Calculated properties

compound & symmetry & system & theory & remark & result & experiment \\
\hline
IrO$_2$ & P4$_2$/mnm & - & DFT-LDA & - & C33 728.9 GPa; C44 116.4 GPa & - \\
InN$_2$Sc & P3m1 & fixed InAlN$_2$ cell & DFT (PBEsol) & - & C33 286.8 GPa; C44 17.84 GPa & - \\
SiC3 & P-4m2 & - & GFN1-xTB (tight binding) & - & C33 646.9 GPa; C44 278.0 GPa; Poisson's ratio (Voigt–Reuss–Hill average) 0.214; empirically predicted hardness H$_V$ 33.48 GPa; polycrystalline longitudinal sound velocity 13.71 km/s; transverse acoustic velocity v$_T$ in polycrystalline form 8.268 km/s & - \\
ZrNb2MoN4 & P-3m1 & - & DFT (PBEsol) & - & C33 713.0 GPa; C44 235.5 GPa; Poisson's ratio (Voigt–Reuss–Hill average) 0.245; polycrystalline longitudinal sound velocity 8.316 km/s; transverse acoustic velocity v$_T$ in polycrystalline form 4.834 km/s; Θ$_D$ (elastic) 723.5 K & - \\
wurtzite GeSi & P6$_3$mc & - & DFT (PBEsol) & - & C33 189.7 GPa; C44 44.26 GPa; Poisson's ratio (Voigt–Reuss–Hill average) 0.221; empirically predicted hardness H$_V$ 8.461 GPa; polycrystalline longitudinal sound velocity 6.333 km/s; transverse acoustic velocity v$_T$ in polycrystalline form 3.788 km/s & - \\
Al$_2$PSb & P3m1 & - & DFT (PBEsol) & - & C33 136.2 GPa; C44 27.42 GPa; Poisson's ratio (Voigt–Reuss–Hill average) 0.275; empirically predicted hardness H$_V$ 5.155 GPa; polycrystalline longitudinal sound velocity 5.656 km/s; transverse acoustic velocity v$_T$ in polycrystalline form 3.150 km/s & - \\
PSn$_2$ & I4$_1$/amd & - & PBE+D3(BJ) & - & C33 110.3 GPa; C44 19.82 GPa & - \\
wurtzite CdS & P6$_3$mc & - & DFT (PBEsol) & - & C33 95.61 GPa; C44 15.03 GPa; Poisson's ratio (Voigt–Reuss–Hill average) 0.371; polycrystalline longitudinal sound velocity 4.186 km/s; transverse acoustic velocity v$_T$ in polycrystalline form 1.893 km/s; Θ$_D$ (elastic) 217.9 K & C33 93.8 GPa (wurtzite, 300 K), C44 14.8 GPa (wurtzite), Poisson's ratio 0.38 (hexagonal, 293 K, polycrystal average from single-crystal data), longitudinal speed of sound 4.5 km/s (single crystal, 300 K, piezoelectrically active mode), transverse speed of sound 1.84 km/s (wurtzite), Debye temperature 219 K (wurtzite, 0 K) \\
Ba$_4$Bi$_3$KO & I4/mcm & - & DFT (PBE) & - & C33 42.54 GPa; C44 16.73 GPa; Poisson's ratio (Voigt–Reuss–Hill average) 0.228; polycrystalline longitudinal sound velocity 2.713 km/s; transverse acoustic velocity v$_T$ in polycrystalline form 1.610 km/s; Θ$_D$ (elastic) 156.6 K & - \\
hexagonal GaN & - & - & r2SCAN meta-GGA & - & C33 400.8 GPa; C44 98.02 GPa; Poisson's ratio (Voigt–Reuss–Hill average) 0.257; empirically predicted hardness H$_V$ 17.26 GPa; polycrystalline longitudinal sound velocity 7.560 km/s; transverse acoustic velocity v$_T$ in polycrystalline form 4.324 km/s & C33 398 GPa (single crystal, 300 K), C44 105 GPa (wurtzite), Poisson's ratio 0.183 (298 K), Knoop hardness 10.8 GPa (wurtzite, 300 K), longitudinal speed of sound 8 km/s (wurtzite), transverse speed of sound 4.44 km/s (from the single-crystal elastic constants) \\
As$_2$O$_6$Pb & P$\bar{3}$1m & fixed HgAs$_2$O$_6$ cell & vdW-DF & - & C33 151.8 GPa; C44 63.10 GPa; Poisson's ratio (Voigt–Reuss–Hill average) 0.312; polycrystalline longitudinal sound velocity 5.844 km/s; transverse acoustic velocity v$_T$ in polycrystalline form 3.053 km/s; Θ$_D$ (elastic) 434.9 K & - \\
2H-S$_2$W & - & - & GFN1-xTB (tight binding) & doubtful: it relaxed to a cell whose proportions differ from the given one's by over 8% & C33 81.86 GPa; C44 12.38 GPa; Poisson's ratio (Voigt–Reuss–Hill average) 0.257 & - \\
wurtzite SZn & - & - & DFT (PBE) & - & C33 133.3 GPa; C44 27.49 GPa; Poisson's ratio (Voigt–Reuss–Hill average) 0.297; polycrystalline longitudinal sound velocity 5.292 km/s; transverse acoustic velocity v$_T$ in polycrystalline form 2.846 km/s; Θ$_D$ (elastic) 347.2 K & C33 140 GPa (single crystal, ultrasonic), C44 28.6 GPa, Poisson's ratio 0.31 (single crystal); SZn (F-43m): transverse speed of sound 2.776 km/s (295 K, Voigt-Reuss-Hill average of measured elastic constants); SZn (phase not stated): Debye temperature 310 K; SZn (sphalerite, F-43m): longitudinal speed of sound 5.38 km/s \\
HfSe$_2$ & I$\bar{4}$2d & - & DFT (PBE) & - & C33 17.85 GPa; C44 6.19 GPa; Poisson's ratio (Voigt–Reuss–Hill average) 0.194; polycrystalline longitudinal sound velocity 1.649 km/s; transverse acoustic velocity v$_T$ in polycrystalline form 1.016 km/s; Θ$_D$ (elastic) 101.4 K & - \\
Se & P3121 & - & PBE+D3(BJ) & - & C33 98.71 GPa; C44 37.21 GPa & C33 74.1 GPa (hexagonal, single crystal, 300 K), C44 14.8 GPa (trigonal, single crystal, 298 K) \\
alpha-cristobalite O$_2$Si & P4$_1$2$_1$2 & - & DFT-LDA & - & C33 49.65 GPa; C44 66.98 GPa & C33 42.4 GPa (Brillouin scattering), C44 67.2 GPa (single crystal, Brillouin scattering) \\
1T-S$_2$Sn & - & - & PBE+D3(BJ) & - & C33 29.44 GPa; C44 11.01 GPa; Poisson's ratio (Voigt–Reuss–Hill average) 0.234 & C33 39 GPa (2H (also labelled 1T), trigonal berndtite, single crystal, 295 K, rho*v_L^2 from time-domain Brillouin scattering velocity) \\
SSeZr & P3m1 & - & rev-vdW-DF2 & - & C33 39.89 GPa; C44 11.51 GPa & - \\
AlGa2Sb3 & P3m1 & - & DFT (PBEsol) & - & C33 104.2 GPa; C44 26.79 GPa; Poisson's ratio (Voigt–Reuss–Hill average) 0.257; empirically predicted hardness H$_V$ 4.588 GPa; polycrystalline longitudinal sound velocity 4.269 km/s; transverse acoustic velocity v$_T$ in polycrystalline form 2.440 km/s & - \\
AlGa$_4$In$_3$P$_8$ & R3m & - & DFT-LDA & - & C33 161.8 GPa; C44 38.99 GPa; Poisson's ratio (Voigt–Reuss–Hill average) 0.271; empirically predicted hardness H$_V$ 6.629 GPa; polycrystalline longitudinal sound velocity 5.680 km/s; transverse acoustic velocity v$_T$ in polycrystalline form 3.184 km/s & - \\
w-AlN & - & - & r2SCAN meta-GGA & - & C33 384.6 GPa; C44 123.3 GPa; Poisson's ratio (Voigt–Reuss–Hill average) 0.239; empirically predicted hardness H$_V$ 20.06 GPa; polycrystalline longitudinal sound velocity 10.89 km/s; transverse acoustic velocity v$_T$ in polycrystalline form 6.373 km/s & C33 395 GPa (hexagonal, single crystal, 298 K), C44 125 GPa (wurtzite, 298 K), Poisson's ratio 0.24 (ceramic, 298 K, hot-pressed), Knoop hardness 1200 kgf/mm² (wurtzite, 300 K), longitudinal speed of sound 11.27 km/s, transverse speed of sound 6333 m/s (wurtzite) \\
GeSn2N4 & I-42d & - & DFT (PBE) & - & C33 140.5 GPa; C44 90.45 GPa; Poisson's ratio (Voigt–Reuss–Hill average) 0.250; empirically predicted hardness H$_V$ 7.729 GPa & - \\
SnWS2Se2 & P3m1 & on the lattice of SnGeS2Se2 & rVV10 & - & C33 36.63 GPa; C44 11.65 GPa; Poisson's ratio (Voigt–Reuss–Hill average) 0.243 & - \\
AlN$_2$Sc & P4/mmm & - & DFT (PBE) & - & C33 371.0 GPa; C44 200.3 GPa & - \\
TiMo2S3Se3 & P3m1 & - & GFN1-xTB (tight binding) & doubtful: it relaxed to a cell whose proportions differ from the given one's by over 8% & C33 73.04 GPa; C44 2.58 GPa; Poisson's ratio (Voigt–Reuss–Hill average) 0.352 & - \\
GaO$_6$SbSr$_2$ & P4/mmm & - & DFT (PBE) & - & C33 215.1 GPa; C44 84.20 GPa; Poisson's ratio (Voigt–Reuss–Hill average) 0.236; polycrystalline longitudinal sound velocity 6.561 km/s; transverse acoustic velocity v$_T$ in polycrystalline form 3.855 km/s; Θ$_D$ (elastic) 543.1 K & - \\
Al$_2$As$_2$BiGa & P3m1 & fixed GaAl$_2$As$_2$Sb cell & DFT-LDA & - & C33 136.6 GPa; C44 30.90 GPa; Poisson's ratio (Voigt–Reuss–Hill average) 0.283; polycrystalline longitudinal sound velocity 4.600 km/s; transverse acoustic velocity v$_T$ in polycrystalline form 2.531 km/s; Θ$_D$ (elastic) 290.1 K & - \\
CdZn2Te3 & P3m1 & - & r2SCAN meta-GGA & - & C33 88.11 GPa; C44 17.84 GPa; Poisson's ratio (Voigt–Reuss–Hill average) 0.305; polycrystalline longitudinal sound velocity 3.594 km/s; transverse acoustic velocity v$_T$ in polycrystalline form 1.903 km/s; Θ$_D$ (elastic) 202.8 K & - \\
MoO$_6$W & P4/mmm & - & DFT (PBE) & - & C33 575.2 GPa; C44 66.33 GPa & - \\
In$_3$Ta$_2$ & P4/m & - & DFT (PBEsol) & - & C33 175.4 GPa; C44 63.14 GPa & - \\
Al$_2$Ga$_2$PSb$_3$ & P$\bar{4}$m2 & - & DFT (PBEsol) & - & C33 91.09 GPa; C44 39.96 GPa; Poisson's ratio (Voigt–Reuss–Hill average) 0.265; empirically predicted hardness H$_V$ 4.897 GPa; polycrystalline longitudinal sound velocity 4.701 km/s; transverse acoustic velocity v$_T$ in polycrystalline form 2.658 km/s & - \\
CSTiZn & R3m & - & DFT (PBE) & - & C33 101.3 GPa; C44 17.66 GPa; harmonic mean of the directional hole effective masses 1.040 mₑ & - \\